Calculated properties

Within HSE06+D3, In3GaTeSe2S (space group Cm, No. 8) (Cm ordering, 50% unlike pairs) is found to have a ΔE vs. Pm order of 5.538 meV atom⁻¹.

Within DFT (r2SCAN), Cu3BrI2 (space group Imm2, No. 44) is found to have a lowest optical phonon frequency at Γ (imaginary shown as negative) of 45.33 cm-1.

MgNb2C (space group R3m, No. 160) was studied in WC, where its mean density of states in a window of roughly ±0.2 eV centred on EF equals 0.561 states/eV per atom and its avg. Fermi velocity vF equals 2.544 10⁵ m/s.

TaTi7N4 (space group P3m1) was studied in MACE-MPA-0 (machine-learned potential), where its volume equals 12.5 Å^3/atom.

Within MACE-MPA-0 (machine-learned potential), PdIn2 (space group I4/mcm) is found to have a B0 of 67 GPa.

Within SevenNet-0 (machine-learned potential), ScMnIr4 (space group F-43m, No. 216) (remark: not the ground state) is found to have a volume of 16.7 Å^3/atom.

Within PET-OMat-S (machine-learned potential), Ti6RuTeSe (space group P-62c, No. 190) is found to have a B0 of 127 GPa.

Within DFT-PBEsol, Co5Cu (space group P2/m, No. 10) ((010) biaxial strain, ε = +1.5%) is found to have a mean density of states in a window of roughly ±0.2 eV centred on EF of 1.070 states/eV per atom, a spin polarisation of the electronic states near the Fermi level of -70.39 %, a maximum site-projected spin moment of 1.628 μ_B and a mean in-plane stress σ∥ (positive = tensile) of 5.887 GPa.

PtNi2Ge4 (space group R-3m, No. 166) was studied in MACE-MPA-0 (machine-learned potential), where its E_form equals -0.30 eV/atom.

Ag12NiIn3 (space group P4/mmm, No. 123) was studied in DFT (LDA), where its mean density of states in a window of roughly ±0.4 eV centred on EF equals 0.377 states/eV per atom.

bromoform (CHBr3) (space group P63, No. 173) was studied in HSE06+BSE, where its binding energy of the lowest Q = 0 exciton equals 2.236 eV, its first bright exciton energy EX equals 3.505 eV and its index of refraction at 589 nm (excitons included) equals 1.873.

MgPd4Ag4 (space group I4/mmm) was studied in PET-OMat-S (machine-learned potential), where its lowest optical phonon frequency at Γ (imaginary shown as negative) equals 98.70 cm-1.

Mo4Cr3WMn4Si4 (space group P-43m, No. 215) was studied in SevenNet-l3i5 (machine-learned potential) (remark: without LO-TO splitting), where its highest optical phonon frequency at Γ equals 386 cm-1.

Within PET-OMAD-S (machine-learned potential), Ca5PdAu4 (space group P4/mmm, No. 123) (remark: without LO-TO splitting) is found to have a highest optical phonon frequency at Γ of 223 cm-1.

Within hybrid DFT (HSE06), HfSiO4 (space group I41/amd) (-0.5% uniaxial strain along [001]) is found to have a volume of 10.6 Å^3/atom. Measurements on unstrained HfSiO4 (I41/amd) find a volume of 10.73 Å³/atom (diffraction).

Within DFT (LDA), CdMn3Se2Te2 (space group R3m, No. 160) (remark: not the ground state; doubtful: it includes the strain energy of another functional's geometry) is found to have an E_form of 0.14 eV/atom.